formula; space group; case; theory; remark; result; experimental value
carbon; Fd-3m; substitutional titanium dopant, charge -1, spin 1/2, about D2d symmetry, nucleus: C with 3 C at 1.49 Å and 1 Ti at 1.85 Å, 1.85 Å from the atom with the most spin, mean of 4 alike; HSE06; -; "¹³C isotropic hyperfine parameter a_iso -12.0 MHz; dipolar ¹³C hyperfine coupling constant T (A∥ = a_iso + 2T) 0.78 MHz; Voronoi spin population of the atom 0.014 electrons; Ns↑ − Ns↓ in the atom's PAW sphere -0.002 electrons; integrated p spin density inside the atomic PAW sphere -0.012 electrons"; -
the reaction AlF* + H* → Al* + HF* on Al-terminated Al3Ti(110); -; -; rev-vdW-DF2; a lower path, on which other bonds change too, may exist; "Al-F separation at the saddle point for the dissociating bond 1.97 angstrom; r(F···H) of the newly forming bond in the transition structure 1.17 angstrom; magnitude of the imaginary vibrational wavenumber at the saddle point, slab kept rigid 881 cm⁻¹; Bader charge on the adsorbate in the transition state (net) -0.25 e; ZPVE correction to the forward barrier height -0.10 eV"; -
α-aluminum oxide; -; lanthanum on the aluminum site, charge +1, spin 1/2, about C1 symmetry; r2SCAN on HSE06 geometries; -; "net unpaired spin on all aluminum atoms combined -0.01 electrons; net unpaired spin on all lanthanum atoms combined 0.04 electrons; net unpaired spin on all oxygen atoms combined 0.98 electrons"; -
gas-phase dissociation Ru(allyl)(CO)3 → Ru(CO)3 + allyl; -; -; B2GP-PLYP-D3(BJ)//ωB97X-D3(BJ); not checked against measurements; bond cleavage energy at 0 K 2.66 eV; -
the reaction SiCl2OH* → SiClOH* + Cl* on Si-terminated Mo3Si(110); -; -; r2SCAN+rVV10//rev-vdW-DF2; the same calculation in rev-vdW-DF2 missed its lab check; activation barrier relative to the adsorbed reactant 0.26 eV; -
LuRu2Si2; I4/mmm; -; r2SCAN; -; "lattice constant a 4.139 angstrom; unit-cell parameter c 9.406 angstrom"; a = 4.136, c = 9.417 Å (diffraction)
CuAu-I ordered In0.5Ga0.5As; -; iridium on the gallium site, net spin 0 μB at charge +2 and 1 μB at charge +1; r2SCAN; "one charge would lose its carrier to a band; from an extrapolated curve; such barriers missed their lab check, and real ones can be far lower"; electron capture barrier Eb (classical, CCD, initial charge state q = +2) 0.09 eV; -
polar orthorhombic (space group No. 29) Hf0.5Zr0.5O2 with Si on 6.25% of cation sites and uncompensated V_O on 3.12% of the O sublattice; -; stress-free, one quasi-random Hf15Zr15Si2O62 cell, uniform polarization reversal through the tetragonal structure; r2SCAN+rVV10; the polar phase is strongly distorted; "mean anion shift relative to the cation sublattice 0.436 angstrom; average effective charge carried by an anion during switching -1.95 e"; -
PSG with a 1:8 P:Si atomic ratio (modeled as Si32P4O74); -; reaction Si-O + H2 → Si-H + H-O of one molecule with one Si-O bond, at one 1.63 Å bond picked for a low product, with the attacked Si bonded to 4 O, and the leaving O to 2 Si at an angle of 156° to the bond; r2SCAN+rVV10; "this method missed its lab check on reaction energies; the glass is a bond-switching model"; "change in Gibbs free energy on reaction at 1 bar per gaseous species and 25 °C 1.05 eV; change in Gibbs free energy on reaction at 1 bar per gaseous species and 400 °C 1.52 eV; change in Gibbs free energy on reaction at 1 bar per gaseous species and 900 °C 2.15 eV"; -
amorphous oxide of In and Ga in the atomic ratio 2:1; -; Ga atom (bonded to 6 O at 1.90 to 2.13 Å), defect-free, quenched sample 2; r2SCAN; "such values missed their lab check; a learned potential made the glass"; "NQCC C_Q for Ga-71 8.7 MHz; quadrupole asymmetry parameter η 0.47"; -
Al(CH3)/Al3Sc(111) with mixed Al/Sc termination; -; -; r2SCAN+rVV10//rev-vdW-DF2; the same calculation in rev-vdW-DF2 missed its lab check; formation energy, ΔE_form, using solid Al, CH4 gas and H2 gas as references 0.03 eV; -
platinum silicide; Pnma; off-center Cl on Pt's site; RPBE; "not checked against measurements; the crystal distorts easily, so it may depend on the cell; may depend on the cell's size"; "relative formation energy of Cl (most stable site = 0) under extreme Pt-rich conditions, at which a native defect forms at no energy cost 0.92 eV; relative formation energy of Cl (most stable site = 0) under extreme Si-rich conditions, at which a native defect forms at no energy cost 0.00 eV; formation energy relative to the most stable Cl site, at the midpoint of the chemical potential range 0.35 eV"; -